First-principles data

formula & symmetry & system & theory & remark & magnetic moment [μB/atom] & observed \\
\hline
tetragonal Mn$_{5}$Pb$_{2}$Al & I4/mmm, tetragonal & - & LDA & - & 1.50 & - \\
tetragonal CoPd$_{4}$Ni$_{2}$Au & P4mm, tetragonal & - & HSE06 & - & 0.72 & - \\
monoclinic Pt$_{7}$Ni$_{3}$ & C2/m, monoclinic & (010)-layered antiferromagnetic order & PBEsol & - & 0.00 & - \\
rhombohedral MnAl$_{2}$SnO$_{6}$ & R3, rhombohedral & - & HISS & - & 0.50 & - \\
Sc2TiInO6 & R3 & at 2 GPa & PBEsol & - & 0.10 & - \\
monoclinic C$_{2}$CuN$_{2}$Se$_{2}$ & C2/m, monoclinic & - & HSE06+D3(BJ) & - & 0.14 & - \\
hexagonal PuSb & P6$_{3}$/mmc, hexagonal & - & HSE06 & - & 2.51 & PuSb (Fm-3m): net moment = 0.335 μB/atom (by magnetisation measurements) \\
rhombohedral MgMnCo$_{2}$ & R$\bar{3}$m, rhombohedral & - & r²SCAN & doubtful & 0.00 & - \\
cubic ZrIrCo$_{4}$ & F$\bar{4}$3m, cubic & +0.5% uniaxial deformation along [001] & PBEsol+SOC & - & 0.98 & - \\
L12 PtNi3 & Pm-3m & +2% biaxial strain in the (111) plane, other dimensions held & PBEsol & - & 0.61 & unstrained PtNi3 (Cu3Au type (L1_2), ordered, Pm-3m): saturation moment per atom = 0.38 μB (annealed, ordered; extrapolated to 0 K) \\
tetragonal CoNi$_{6}$Ga & P4/mmm, tetragonal & - & r²SCAN & - & 0.68 & - \\
trigonal Ti$_{3}$Ta$_{2}$AlC$_{2}$ & P3m1, trigonal & using the Zr$_{3}$Ta$_{2}$AlC$_{2}$ cell parameters & LDA & - & 0.00 & - \\
monoclinic Ca$_{2}$MnSbO$_{6}$ & C2/m, monoclinic & - & PBEsol & not the ground state & 0.40 & - \\
tetragonal Lu$_{2}$Ni$_{3}$MnGe$_{4}$ & P$\bar{4}$m2, tetragonal & - & WC & doubtful & 0.20 & - \\
trigonal CuRhF$_{6}$ & P$\bar{3}$1c, trigonal & - & GAM & - & 0.25 & - \\
MnCo2Sn & Fm-3m & +3% uniaxial strain along [110], other dimensions held & r²SCAN & - & 1.32 & unstrained MnCo2Sn (Fm-3m): saturation moment per atom = 1.27 μB \\
trigonal Pu$_{2}$O$_{3}$ & P$\bar{3}$m1, trigonal & +3.6% uniaxial deformation along [11$\bar{2}$0] & PBEsol & - & 2.00 & - \\
tetragonal NpC$_{6}$ & P4/mmm, tetragonal & - & PBEsol+SOC & not the ground state & 0.00 & - \\
rhombohedral Pd$_{4}$CoCu$_{3}$O$_{8}$ & R$\bar{3}$m, rhombohedral & - & BEEF-vdW & - & 0.12 & - \\
BaFeSeO6 & P312 & - & mBEEF & - & 0.22 & - \\
TaCoPd6 & P-6m2 & on the lattice of TaNbPd6 & PBEsol & - & 0.31 & - \\
Sn2NiF6 & P-3 & spins ferromagnetic & r²SCAN+rVV10 & - & 0.22 & - \\
SmB5C & P4mm, no. 99 & - & PBEsol+SOC & - & 0.84 & - \\
tetragonal Ti$_{2}$CrMo & P4/mmm, tetragonal & - & r²SCAN+rVV10 & - & 0.68 & - \\
trigonal Ce$_{2}$AgAuSn$_{2}$ & P3m1, trigonal & using the Ce$_{2}$AgAuGe$_{2}$ cell parameters & r²SCAN & doubtful: the cell isn't fully relaxed & 0.34 & - \\
trigonal RbLiIrCl$_{6}$ & P312, trigonal & using the CsLiIrCl$_{6}$ cell parameters & LDA & - & 0.10 & - \\
orthorhombic BaCu$_{3}$O$_{4}$ & Cmmm, orthorhombic & +2.25% strain along the [001] axis, no transverse cell relaxation & HSE06 & doubtful & 0.12 & - \\
rhombohedral CrP$_{2}$Se$_{6}$ & R3, rhombohedral & +3% equibiaxial strain in (0001) & rev-vdW-DF2 & - & 0.22 & - \\
monoclinic Ce$_{2}$IrGe & P2$_{1}$/m, monoclinic & using the La$_{2}$IrGe cell parameters & PBEsol & - & 0.18 & - \\
monoclinic Ba$_{2}$MnB$_{2}$O$_{6}$ & C2/m, monoclinic & (110)-layered antiferromagnetic order & r²SCAN+SOC & - & 0.00 & - \\
tetragonal AgCu$_{2}$F$_{4}$ & P$\bar{4}$2m, tetragonal & under 1 GPa pressure & r²SCAN & - & 0.14 & - \\
tetragonal MnGe$_{4}$S$_{5}$ & I4, tetragonal & FM spin arrangement & CAM-B3LYP & - & 0.50 & - \\